At the rVV10 level, SnMoS4 (space group Cm) (ε_biax = +1.5% in the (100) plane) (remark: without LO-TO splitting) shows a highest-frequency Γ mode without LO–TO splitting of 353 cm-1.
At the mTASK level, ScIn2N3 (space group Imm2) shows a conduction-band effective mass of 0.29 m₀.
At the GGA-PBEsol level, ordered Cs0.6Li0.4I (space group Imm2) (remark: without LO-TO splitting) shows a highest-frequency Γ mode without LO–TO splitting of 317 cm-1.
At the MACE-MPA-0+D3(BJ) (machine-learned potential) level, RbNaTa2O6 (space group Fm-3m) shows a polycrystalline longitudinal sound velocity of 6.851 km/s, a polycrystalline shear wave velocity of 3.983 km/s and a θD from the mean sound velocity of 561.3 K.
At the GGA-PBEsol level, NaLi2GaI4 (space group I4/mmm) shows a computed energy gap of 1.5 eV.
According to r2SCAN0, ordered InP0.25As0.75 (space group Pm) has a computed energy gap of 1.5 eV.
According to HSE, Be5STe4 (space group R3m) (+2% biaxial strain in the (10-10) plane, other dimensions held) (remark: without LO-TO splitting) has a highest-frequency Γ mode without LO–TO splitting of 570 cm-1.
At the r²SCAN level, Zn7Se4S2Te (space group Cm) (shear strain of +3.6% between the [001] and [010] directions) shows a computed lowest direct band-gap energy E_dir of 1.436 eV.
At the GGA-PBEsol level, LaIrPt (space group P-6m2) (remark: doubtful) shows a 300 K lattice-scattering resistivity in the basal plane of 40.33 μΩ-cm, a ρph(300 K) along c of 28.01 μΩ-cm, an EPC constant λ of 0.104 and an electron mean free path at room temperature of 33.44 nm.
At the mBEEF level, CaAgSb (space group P63mc) shows a ΔEf of -0.8 eV atom⁻¹.
At the r²SCAN level, GaAu2Sb (space group R-3m) shows a density ρ of 11.67 g/cm³, an avg. NN distance rNN of 2.715 angstrom, a lattice parameter along the a axis of 4.067 angstrom, a c lattice constant of 17.45 angstrom and an average distance from the Ga site to its 6 nearest neighbors of 2.663 angstrom.
According to GGA-PBEsol, Au2Cu (space group Immm) (on the lattice of Au2Ag) has an electronic DOS in a window of about ±0.2 eV centered on the Fermi energy of 0.304 states/eV per atom and a ⟨vF⟩ of 10.40 10⁵ m/s.
At the HSE level, BaSrCo3O5 (space group Amm2) (remark: doubtful: the cell isn't fully relaxed) shows a net spin moment of 0.6 Bohr magnetons per atom.
According to r²SCAN, Co2Ni3Ag (space group P4/mmm) (ε_biax = -0.75% in the (001) plane) has a net spin moment of 1.0 Bohr magnetons per atom.
According to HISS, Ta2PdSi2 (space group Immm) has an average volume per atom of 15 Å³ per atom.
According to r²SCAN, RuCu4Al3 (space group P3m1) has an average volume per atom of 13 Å³ per atom.
According to HSE, Cs2NaRhCl6 (space group P-3m1) (remark: doubtful: it includes the strain energy of another functional's geometry) has a ΔEf of -1.6 eV atom⁻¹.
According to vdW-DF2, ordered AlP0.2Sb0.8 (space group R3m) has an average volume per atom of 30 Å³ per atom.
According to HSE, RbNaSb2S4 (space group C2) has a lowest q = 0 optical phonon frequency ν_opt (minus sign if imaginary) of -31.91 cm-1.
At the GGA-PBEsol level, MoPt3Al2 (space group P4/mmm) shows an electronic DOS in a window of about ±0.2 eV centered on the Fermi energy of 0.502 states/eV per atom, a Voigt–Reuss–Hill shear modulus of 89.26 GPa, a Hill Young's modulus EH of 237.9 GPa, an elastic stiffness constant C11 of 395.8 GPa, an elastic stiffness constant C12 of 109.2 GPa and an elastic stiffness constant C13 of 200.4 GPa.
At the r2SCAN+D3(BJ)-ATM level, Ag2Te (space group P212121) shows an average volume per atom of 23 Å³ per atom. When Ag2Te (P21/c) is measured, the volume is 22.61 Å³/atom (diffraction).
According to HSE, NaLi2Se3S6 (space group Imm2) has an average volume per atom of 22 Å³ per atom.
According to TM, ScGaN2 (space group R-3m) (-2% uniaxial strain along [0001]) has an average volume per atom of 10 Å³ per atom.
At the r²SCAN level, ordered In0.25Al0.75N (space group Amm2) (ε_[100] = -1.6%, uniaxial) shows an E_strain of 2.773 meV/atom and a longitudinal stress in uniaxial tension (+) or compression (−) of -4.645 GPa.